Calculated properties

1. monoclinic KBeInF4 in P2_1/m: r2SCAN+rVV10 volume 15.2 Å³/atom
2. monoclinic NaP2TeO8 in C2/m: r2SCAN meta-GGA volume 13.3 Å³/atom
3. rhombohedral Y2MgCu9 in R-3m: r2SCAN meta-GGA volume 15.1 Å³/atom
4. tetragonal CoRh2InB in P4/mmm: r2SCAN meta-GGA volume 13.3 Å³/atom
5. orthorhombic Ni3Rh3Pt2 in Pmmm: r2SCAN meta-GGA volume 13.2 Å³/atom
6. tetragonal Fe6CoSi in P4/mmm: r2SCAN meta-GGA volume 11.4 Å³/atom
7. monoclinic AgAu2Sn6 in C2/m: r2SCAN meta-GGA volume 25.2 Å³/atom
8. monoclinic Na2Al(CO3)(PO4) in P2_1/m: r2SCAN meta-GGA volume 11.9 Å³/atom
9. monoclinic Rb2Pu2ZrSe6 in C2/m: r2SCAN+rVV10 volume 32.4 Å³/atom
10. hexagonal TiMn6Sn6 in P6/mmm: r2SCAN meta-GGA volume 18.5 Å³/atom
11. rhombohedral gadolinium sesquioxide in R-3c: r2SCAN meta-GGA volume 15.3 Å³/atom; vs experimental value: Gd2O3 (Ia-3): volume = 15.70 Å³/atom (diffraction)
12. PbCe2Br8 in C2/m: r2SCAN+rVV10 volume 32.3 Å³/atom